According to r2SCAN, tetragonal PbTa<sub>3</sub> (space group I-42m) (-4.5% biaxial strain in the (110) plane, other dimensions held) has a density of states N(E) averaged over approximately E<sub>F</sub> ± 0.4 eV of 0.598 states/eV per atom, a ΔE vs. the undeformed cell of 98.62 meV/atom and an average in-plane stress (tensile positive) of -18.58 GPa.
At the optB86b-vdW level, hexagonal In<sub>3</sub>FeZr<sub>2</sub> (space group P6<sub>3</sub>/mmc) (remark: not the ground state) shows a density of states N(E) averaged over approximately E<sub>F</sub> ± 0.4 eV of 1.047 states/eV per atom and a spin polarization near E<sub>F</sub> of -13.67 %.
At the MS1 level, monoclinic NbTa<sub>4</sub>CrB<sub>6</sub> (space group P2/m) shows a density of states N(E) averaged over approximately E<sub>F</sub> ± 0.4 eV of 0.273 states/eV per atom.
According to HSE06, AlB2-type tantalum diboride has a density of states N(E) averaged over approximately E<sub>F</sub> ± 0.4 eV of 0.284 states/eV per atom.
According to LDA, monoclinic Sn<sub>3</sub>InAu<sub>10</sub>Co<sub>2</sub> (space group Cm) (no spin) has a density of states N(E) averaged over approximately E<sub>F</sub> ± 0.4 eV of 0.597 states/eV per atom.
At the HSE06 level, monoclinic Mo<sub>2</sub>NbO<sub>8</sub> (space group C2/m) shows a density of states N(E) averaged over approximately E<sub>F</sub> ± 0.4 eV of 0.166 states/eV per atom.
At the vdW-DF-cx level, monoclinic PtPdB (space group P2/m) shows a density of states N(E) averaged over approximately E<sub>F</sub> ± 0.4 eV of 0.270 states/eV per atom.
According to vdW-DF3-opt2, NaPdAu3C6N6 (space group P312) (remark: doubtful: the average over energy may be far from the value at the Fermi level itself, and can even change the other way) has a density of states N(E) averaged over approximately E<sub>F</sub> ± 0.4 eV of 0.330 states/eV per atom.
According to HSE06, monoclinic RuV<sub>10</sub> (space group C2/m) (-1% biaxial strain in the (001) plane) has a density of states N(E) averaged over approximately E<sub>F</sub> ± 0.4 eV of 0.892 states/eV per atom, a ΔE vs. the undeformed cell of 1.351 meV/atom and an average in-plane stress (tensile positive) of -1.663 GPa.
At the PBEsol level, Fe10InSn (space group C2/m) shows a density of states N(E) averaged over approximately E<sub>F</sub> ± 0.4 eV of 0.897 states/eV per atom, a spin polarization near E<sub>F</sub> of -10.05 % and a maximum local spin moment of 2.433 μB.
According to MVS, hexagonal manganese monogermanide (MnGe) (space group P6/mmm) (spins ferromagnetic) has a density of states N(E) averaged over approximately E<sub>F</sub> ± 0.4 eV of 0.462 states/eV per atom, a spin polarization near E<sub>F</sub> of -10.32 % and a maximum local spin moment of 2.620 μB. In experiments on MnGe (B20, P213), the ordered moment is 1.81 μB (for Mn, neutron powder diffraction).
According to r2SCAN, Zr2MnIr2CuAl2 (space group Fmm2) has a density of states N(E) averaged over approximately E<sub>F</sub> ± 0.4 eV of 0.419 states/eV per atom.